When trigonal GaBPSb (P3m1) is calculated with HSE06@PBE, the calculated band gap is 1.26 eV.

When α-Zr2N2S is calculated with B3LYP, the calculated band gap is 1.92 eV. In the lab, Zr2N2S (P63/mmc) shows an optical gap of 2.9 eV (film, nanostructure, 99 nm, ellipsometry).

When tetragonal MgH2 (+1% uniaxial strain along [110], other dimensions held) is calculated with PBE0, the calculated band gap is 5.52 eV.

We ran DFT (r2SCAN) on C (Fd-3m) and found that its calculated band gap is 4.28 eV. When it is measured, the band gap is 5.3 eV (diamond, 300 K).